KNiP3O9 (R3): calculated and measured properties

Volume
- calculated, PBE+U: 15.29 Å³/atom
- calculated, DFT (PBE): 15.25 Å³/atom
- calculated, MACE-MPA-0 (machine-learned potential): 15.16 Å³/atom
- calculated, CHGNet 0.3.0 (machine-learned potential): 15.18 Å³/atom
- calculated, DFT (r2SCAN): 14.61 Å³/atom
- calculated, r2SCAN+U+rVV10: 14.37 Å³/atom
- calculated, r2SCAN+U: 14.68 Å³/atom
- experiment: 14.58 Å³/atom (diffraction)

Lattice constant c
- calculated, DFT (PBE): 7.086 Å
- calculated, PBE+U: 7.083 Å
- experiment: 6.962 Å (diffraction)
- experiment: 6.975 Å

Lattice constant a
- calculated, DFT (PBE): 10.2 Å
- calculated, PBE+U: 10.23 Å
- experiment: 10.09 Å
- experiment: 10.076 Å (diffraction)